Simulation summary

HSE06 hybrid DFT gives monoclinic ordered Ba0.5Sr0.5Ag2S2 (C2/m, #12) a volume per atom of 23.4 Å³/atom.
M06-2X predicts that monoclinic BeHgS2 (Cm, #8) (+1.5% isotropic strain within the (001) plane) has a calculated energy gap of 4.59 eV.
PBEsol+DMFT gives orthorhombic BaCu3O5Sr (Amm2, #38) (-2% isotropic strain within the (001) plane) a calculated energy gap of 0.00 eV.
rigid-ion Morse (force field) predicts that NiSnO3 (R3c) (remark: not the ground state) has a volume per atom of 11.1 Å³/atom.
PET-OMat-S (machine-learned potential) gives ZrAuAl (Cmcm) a volume per atom of 18.5 Å³/atom.
r2SCAN meta-GGA predicts that SrO (P42/mnm) (on the lattice of BaO) has a calculated minimum direct band gap of 2.417 eV. Measurements on SrO (Fm-3m) find a smallest direct gap of 5.79 eV (at X, at an unstated temperature, by optical measurements, on a single crystal).
vdW-DF-cx gives trigonal AlAsGa2N2 (P3m1, #156) a volume per atom of 14.3 Å³/atom.
PET-OMat-S (machine-learned potential) predicts that rhombohedral AsAuSi (R3m, #160) has a min. optical phonon freq. at Γ (imag. as negative) of 77.93 cm⁻¹.
r2SCAN+D4 predicts that 8H-SZn (+0.8% isotropic strain within the (11-20) plane) has an average high-frequency dielectric constant of 5.421 and a polarization-averaged long-wavelength refractive index of 2.328. In experiments on unstrained SZn (phase not stated), the electronic permittivity is 5.1 (square of refractive index). In experiments on unstrained SZn (sphalerite, F-43m), the refractive index is 2.37 (at 589 nm).
SCAN+rVV10 predicts that trigonal C5Si3TiW (P3m1, #156) (-2.4% [11-20] uniaxial strain) has a volume per atom of 11.2 Å³/atom.
MACE-MPA-0 (machine-learned potential) gives rhombohedral AgCl6CuNaSc (R3, #146) (remark: doubtful: the cell and its end members may not have kept one structure) an alloy formation enthalpy from the R3 parent compounds NaScAg2Cl6 and NaScCu2Cl6 of 5.999 meV atom⁻¹.
DFT (PBEsol) predicts that monoclinic CoCu2IrS4 (Pm, #6) has a Voigt–Reuss–Hill shear modulus of 31.64 GPa, an E_VRH of 87.21 GPa, a maximum zone-centre vibrational frequency of the computational cell of 443.7 cm⁻¹, an alloy formation enthalpy from the P21/m parent compounds CuIrS2 and CuCoS2 of 12.89 meV atom⁻¹, a νH of 0.378 and an isotropic aggregate VP of 5.067 km s⁻¹.
DFT-LDA predicts that Ir3In2Al (P4/mmm) has a density of states within about 0.2 eV of the Fermi energy of 0.329 states/eV per atom.
r2SCAN meta-GGA gives trigonal ordered In0.5Ga0.5P0.25As0.75 (P3m1, #156) (pressurized to 6 GPa) a min. optical phonon freq. at Γ (imag. as negative) of 36.39 cm⁻¹.
optB88-vdW gives hexagonal Hf2InN (P63/mmc, #194) (+2% isotropic strain within the (11-20) plane) a density of states within about 0.2 eV of the Fermi energy of 0.370 states/eV per atom.
DFT (PBEsol) gives triclinic AgAlS3SnTe (P1, #1) (remark: doubtful) a harmonic average of the effective mass of holes over crystal directions of 1.028 m_0.
optB88-vdW predicts that NbW4 (I4/m) has a density of states within about 0.2 eV of the Fermi energy of 0.408 states/eV per atom.
MACE-MPA-0 (machine-learned potential) predicts that tetragonal CuIn2O4 (I4/mmm, #139) (remark: without LO-TO splitting) has a highest optical phonon frequency at Γ of 734 cm⁻¹.
SCAN predicts that tetragonal AlAsIn2P2 (I-4m2, #119) has a harmonic average of the effective mass of holes over crystal directions of 0.195 m_0.
r2SCAN meta-GGA predicts that tetragonal PTa (I41md, #109) (-0.8% isotropic strain within the (001) plane) has a min. optical phonon freq. at Γ (imag. as negative) of 143.3 cm⁻¹.
PET-OMAD-S (machine-learned potential) gives ε1-Cu3Ge (+1% isotropic strain within the (010) plane) a volume per atom of 12.3 Å³/atom.
SevenNet-l3i5 (machine-learned potential) gives RbAgAsCl6 (C2) a formation enthalpy of -0.91 eV per atom.
DFT (PBEsol) gives monoclinic As2Rh (P21/c, #14) (remark: without LO-TO splitting) a highest optical phonon frequency at Γ of 299 cm⁻¹.
DFT (PBEsol) gives monoclinic Al2AsB2Bi3 (C2, #5) (remark: without LO-TO splitting) a highest optical phonon frequency at Γ of 553 cm⁻¹.